Cd6SnO8 (Fm-3m), at 2 GPa
functional: HSE06
cell length a: 9.353 Å
D_calc: 7.478 g/cm^3
⟨d_NN⟩: 2.216 Å
average nearest-neighbor distance at the 6-coordinate Sn site: 2.076 Å

B2S2O9 (C2), at a pressure of 1.5 GPa
functional: HSE06+D3
calculated energy gap: 9.39 eV

NiAg3 (P4/nmm)
functional: optPBE-vdW
DOS within ~0.2 eV of E_F: 0.572 states/eV per atom
spin polarization P close to the Fermi level: -36.83 %
highest spin moment of any atom: 0.390 μ_B

TlNiAlF6 (P312)
functional: mBJ
m_e*: 6.01 m0

cassiterite (stannic oxide), -2.25% equibiaxial strain in (100), other strain components zero
functional: r²SCAN
calculated energy gap: 2.33 eV
expt.: unstrained SnO2 (P42/mnm): band gap = 3.59 eV

Mg2BeZn2Te5 (I-4m2), -1.6% uniaxial strain parallel to [110]
functional: PET-OMAD-S (machine-learned potential)
strain-induced change in total energy: 0.751 meV atom⁻¹
tension-positive uniaxial stress: -0.526 GPa

yttrium oxide iodide (YOI) (R-3m), (0001) biaxial strain, ε = -1.2%
functional: SevenNet-l3i5+D3(BJ) (machine-learned potential)
strain-induced change in total energy: 2.704 meV atom⁻¹
average of the two in-plane principal stresses (tension taken as positive): -1.606 GPa

Ta2Al3 (Cmcm), at 10 GPa
functional: OFR2
DOS within ~0.2 eV of E_F: 0.556 states/eV per atom

V3Rh3Co2 (Immm)
functional: PBEsol+DMFT
calculated energy gap: 0.00 eV

Hf4Te5S3 (Cm)
functional: rVV10
calculated energy gap: 0.00 eV

C12H16Cl4N2O6Pt (P-1), at a pressure of 2 GPa
functional: HSE06+D3(BJ)
lowest optical phonon frequency at Γ (imaginary shown as negative): 51.27 cm^-1

Mg2P2O7 (P21/c), on the lattice of Fe2P2O7
functional: PBEsol
calculated minimum direct energy gap: 5.440 eV

MgZr2ScRu2 (I4mm)
functional: PBEsol
E_f: -0.40 eV/atom

Lu6ZnAl5 (Cmmm)
functional: r²SCAN
D_calc: 8.125 g/cm^3
⟨d_NN⟩: 3.009 Å
cell length a: 4.935 Å
unit cell dimension b: 14.82 Å
lattice parameter c: 6.989 Å
mean first-shell distance ⟨R⟩ for the Lu site: 3.115 Å

YRh2B2C (I4/mmm), at a pressure of 20 GPa
functional: PBEsol
calculated energy gap: 0.00 eV

Hf2TiS4Se2 (Cm), (001) biaxial strain, ε = +1%
functional: rev-vdW-DF2
calculated minimum direct energy gap: 0.317 eV

TaTiNb4Ge4 (P4/m), +2.25% equibiaxial strain in (110), other strain components zero
functional: PBEsol+DMFT
largest long-lived d-shell local moment in the paramagnetic state: 0.156 μ_B
largest unscreened (instantaneous) d-shell local moment: 1.730 μ_B
quasiparticle mass enhancement 1/Z: 1.111

Hg2SeTe (Pmmn)
functional: PBEsol
atomic volume: 25.0 Å³/atom

CsBiS2 (R3m)
functional: TASK
calculated energy gap: 2.18 eV
expt.: CsBiS2 (β, CsSbS2 type, P21/c): band gap = 1.43 eV

UCo5Si3 (P4/mmm), +2.25% biaxial strain in the (001) plane, other dimensions held
functional: HISS
remark: doubtful: a control may not isolate what it is meant to, or may not be quite as described
DOS within ~0.2 eV of E_F: 0.341 states/eV per atom
highest spin moment of any atom: 2.155 μ_B

Cs5CoSeO2 (P4/mmm)
functional: PBEsol+SOC
highest spin moment of any atom: 1.713 μ_B
magnitude of the largest atomic orbital magnetic moment: 0.029 μ_B

Sn3Zn3Se4Te2 (P3m1)
functional: M08-SO
remark: doubtful
calculated energy gap: 1.43 eV

NiAu2In2 (P-3m1)
functional: r²SCAN
D_calc: 11.69 g/cm^3
⟨d_NN⟩: 2.725 Å
cell length a: 4.419 Å
lattice parameter c: 5.730 Å
average nearest-neighbor distance at the 6-coordinate Ni site: 2.720 Å

alpha-La2WO6
functional: PBEsol
static dielectric constant ε_0: 21.7